Simulation summary

Compound & Symmetry & Case & experiment & Method & Remark & Result \\
\hline
rhombohedral Bi & R-3m & - & - & WC & doubtful: the average over energy may be far from the value at the Fermi level itself, and can even change the other way & N(E) within ~0.2 eV of EF 0.080 states/eV per atom \\
Ni3PtGeSi3 & Pm & - & - & MACE-MPA-0 (machine-learned potential) & - & volume 13.3 Å³ per atom \\
Sn8AuSb & C222 & - & - & AM05 & - & calculated bandgap 0.00 eV \\
InB7N8 & Cmm2 & 2 GPa & - & DFT-LDA & doubtful & hole effective mass (harmonic mean over directions) 0.697 m_0 \\
SbB7N8 & P-6m2 & - & - & r2SCAN+D3(BJ) & - & N(E) within ~0.4 eV of EF 0.109 states/eV per atom \\
rock-salt indium(III) nitride & - & - & InN (P63mc): volume = 15.39 Å³/atom (diffraction) & r2SCAN meta-GGA & - & volume 12.6 Å³ per atom \\
ordered Pd2Si0.5Ge0.5 & P-6m2 & - & - & DFT (PBEsol) & - & volume 14.2 Å³ per atom \\
MgH2 & Imma & started as Imma & MgH2 (P42/mnm): volume = 10.27 Å³/atom (diffraction) & DFT (PBEsol) & - & volume 16.7 Å³ per atom \\